Hf4C3N in Pm-3m was studied in MACE-MPA-0 (machine-learned potential), where its bulk modulus equals 304 GPa. AgIn4AuSn4 in C2 was studied in PBEsol, where its density of states within about 0.2 eV of the Fermi level equals 0.435 states/eV per atom. Within PBE+D3(BJ), Ga4TeSe2S in P3m1 (P3m1 order with 0% unlike pairs) is found to have an energy relative to the P3m1 order with 25% unlike pairs of -0.285 meV/atom. Within vdW-DF-C09, Ba2NbPbO6 in P4/mmm is found to have a density of states within about 0.2 eV of the Fermi level of 0.086 states/eV per atom. Ge5Sn in I-4m2 was studied in PBEsol, where its lattice constant a equals 4.119 Å, its lattice constant c equals 17.53 Å, its density equals 5.381 g/cm³, its mean distance to the nearest neighbour equals 2.505 Å, its shortest distance from Sn to its first shell of neighbours equals 2.606 Å and its longest distance from Sn to its first shell of neighbours equals 2.606 Å. Sn3SSeTe in Imm2 was studied in PBEsol, where its volume equals 27 Å³ per atom. Pb4C3Ge in Cm was studied in r2SCAN, where its density of states within about 0.2 eV of the Fermi level equals 0.327 states/eV per atom. Within LAK, Pb3HfTi2O9 in P4mm (remark: doubtful: it includes the strain energy of another functional's geometry) is found to have an energy of formation of -2.8 eV per atom. Zn2InAl3O8 in R-3m was studied in PBE0@PBE, where its calculated smallest direct gap equals 5.450 eV. chalcopyrite LiInS2 in I-42d was studied in PBE0@PBE, where its calculated band gap equals 3.9 eV. Measurements on LiInS2 (orthorhombic wurtzite-type (beta-NaFeO2 type), Pna21) find a band gap of 3.57 eV (single crystal, 300 K, optical absorption edge). Within PBE, GeBiInTe4 in I-4m2 (at 2 GPa) is found to have a volume of 32 Å³ per atom. GeSi3 in C2/m (at 3 GPa) was studied in Tersoff (force field), where its volume equals 20 Å³ per atom.